1. LuRh2Ni (P4/mmm): PET-OMat-S (machine-learned potential) c44 92.63 GPa, Poisson's ratio (Voigt–Reuss–Hill average) 0.316, longitudinal sound velocity v_l (polycrystalline) 4.496 km s⁻¹, polycrystalline shear wave velocity 2.331 km s⁻¹, elastic-constant Debye temperature T_D 313.3 K
2. SmO2 (C2/m): MACE-MPA-0 (machine-learned potential) mean atomic volume 14.1 Å^3/atom
3. TaPt6Ga (Cmmm): PBEsol density of states within about 0.4 eV of the Fermi energy 0.342 states/eV per atom, energy per atom referenced to the P4/mmm atomic arrangement 22.81 meV per atom
4. RuI3 (P6_3/mcm): r2SCAN+D3(BJ) mean atomic volume 32.6 Å^3/atom
5. TiIrCoCu (Pmmm): mBEEF (remark: doubtful: it includes the strain energy of another functional's geometry) enthalpy of formation -0.44 eV atom⁻¹
6. ScPd2Ga7 (I4/mmm): SevenNet-0 (machine-learned potential) mean atomic volume 17.8 Å^3/atom
7. Cu2NiSn (P4/mmm): HSE06 (remark: without LO-TO splitting) ω_max(Γ) 214 cm-1
8. YMn3Ga9 (C2/m): HISS calculated electronic band gap 0.00 eV
9. PtRhNiAl3 (Pmmm): PET-OMAD-S (machine-learned potential) mean atomic volume 13.1 Å^3/atom
10. Ag2CdSnS4 (Ama2), lattice parameters set to Ag2ZnSnS4 values: GW (G0W0@HSE06) calculated minimum direct band gap 1.229 eV
11. SrAlBi2 (P4/mmm): PET-OMAD-S (machine-learned potential) lowest ω_opt(Γ) (< 0 if imaginary) -25.38 cm-1
12. LaIrSi2 (Cmcm): PBEsol density of states within about 0.2 eV of the Fermi energy 0.550 states/eV per atom, shear modulus (VRH average) 53.90 GPa, Hill-averaged Young's modulus 142.5 GPa, Poisson's ratio (Voigt–Reuss–Hill average) 0.322, longitudinal sound velocity v_l (polycrystalline) 4.921 km s⁻¹, polycrystalline shear wave velocity 2.524 km s⁻¹
13. Ba3NiRu2Ir3As6 (F222), +1.2% biaxial strain in the (100) plane: r2SCAN a-axis lattice constant 5.772 Å, unit-cell edge length b 12.91 Å, lattice parameter c 17.46 Å, ρ 8.672 g/cc, average nearest-neighbor distance 2.633 Å, shortest Ir–neighbor distance in the first coordination shell 2.427 Å
14. Pd6Cu2B (Fm-3m), +2% biaxial strain in the (001) plane: PBEsol (remark: doubtful) strain energy 4.152 meV per atom
15. IrCo4Ni2 (R3m): PET-OMat-S (machine-learned potential) (remark: without LO-TO splitting) ω_max(Γ) 272 cm-1
16. ordered Ba0.5Ca1.5Rh3Cu (R3m), -2.4% [0001] uniaxial strain: optB88-vdW density of states within about 0.4 eV of the Fermi energy 0.928 states/eV per atom
17. ordered Cd0.75Zn0.25Se0.625Te0.375 (P3m1): mBJ calculated electronic band gap 1.25 eV
18. RhRu6 (R-3m): r2SCAN density of states within about 0.2 eV of the Fermi energy 1.041 states/eV per atom
19. WMoCo8Al2 (P3m1): PBEsol magnetic moment per atom 0.15 μB/atom
20. La2Au6Al (P-3m1), -0.8% uniaxial strain along [0001]: LDA density of states within about 0.2 eV of the Fermi energy 0.430 states/eV per atom
21. Mg5Ni3O8 (R-3m), spins up-up-down: PBEsol largest local spin magnetic moment μ_spin 1.536 μ_B, magnetic energy difference E − E(FM start) 17.30 meV per Ni atom
22. Gd2Rh3Al (R-3m): PBEsol density of states within about 0.2 eV of the Fermi energy 0.458 states/eV per atom, near-E_F spin polarization -0.89 %, shear modulus (VRH average) 50.88 GPa, Hill-averaged Young's modulus 136.1 GPa, c11 235.4 GPa, c12 70.46 GPa
23. 1T-TiS2 (P-3m1): rev-vdW-DF2 mean atomic volume 18.6 Å^3/atom [lab value: volume 19.14 Å³/atom (diffraction)]
24. YPd5Al2 (I4/mmm), at 20 GPa: r2SCAN a-axis lattice constant 3.977 Å, lattice parameter c 14.35 Å, ρ 9.880 g/cc, average nearest-neighbor distance 2.571 Å, shortest Al–neighbor distance in the first coordination shell 2.491 Å, longest Al bond length in the first coordination shell 2.813 Å [lab value: YPd5Al2 (tetragonal ZrNi2Al5-type, I4/mmm) at ambient pressure: a = 4.121, c = 14.822 Å (powder, X-ray diffraction)]